Simulation summary

F6 Gd1 K3 (P21/c) was studied in r2SCAN (remark: with HSE06's ε∞), where its NAC-corrected ω_max at Γ equals 459 1/cm.

BaTm2CuO5 (Pnma) was studied in revPBE, where its cell parameter a equals 12.184 Å, its b equals 5.678 Å and its lattice parameter c equals 7.220 Å. As measured, BaTm2CuO5 (Pnma) has a = 12.095, b = 5.6, c = 7.06 Å (diffraction, on the paper's own axes).

Within B3LYP, monoclinic CePO4 is found to have a ΔEf of -3.26 eV per atom. In experiments on it, the formation enthalpy is -1978 kJ/mol (monazite, 298 K).

Within r2SCAN0, CsCl-type TmCd (Pm-3m) is found to have a cell parameter a of 3.668 Å. Experimentally, it has a = 3.663 Å (CsCl type, 298 K).

Within LDA, InAlP2 (I-42d) is found to have a cell parameter a of 5.625 Å and a lattice parameter c of 11.220 Å.

Within r2SCAN+rVV10, 2H-SnS2 (P-3m1) is found to have an effective isotropic shear modulus μ of 22.6 GPa, an effective isotropic Young modulus Y of 56.0 GPa, a polycrystalline Poisson's ratio ν of 0.239, a C11 of 135 GPa, a C12 of 35.9 GPa and a C13 of 11.4 GPa.

Within HSE06, hexagonal perovskite Ba5Ta4O15 is found to have an atomic volume of 14.3 A^3/atom. In the lab, Ba5Ta4O15 (P-3m1) shows a volume of 14.29 Å³/atom (298 K, diffraction).

tetragonal Ru2Ge3 was studied in r2SCANh, where its atomic volume equals 15.1 A^3/atom. Measurements on Ru2Ge3 (P-4c2) find a volume of 14.76 Å³/atom (diffraction).

Within PBEsol, η-TiNi3 (P63/mmc) is found to have a C33 of 406 GPa, a C44 of 94.6 GPa and a C66 of 114 GPa.

Within PBE0, gadolinium gallium garnet (Gd3Ga5O12) is found to have a Gd spin moment of 6.89 Bohr magnetons.

monoclinic Ga2S3 was studied in r2SCAN0, where its atomic volume equals 21.8 A^3/atom. Experimentally, Ga2S3 (Cc) has a volume of 21.34 Å³/atom (294 K, diffraction).

Within r2SCAN, Eu (Im-3m) is found to have a cohesive energy of 2.24 eV per atom. As measured, Eu (bcc, Im-3m) has a cohesive energy of 43 kcal/mol (atomization enthalpy at 298 K).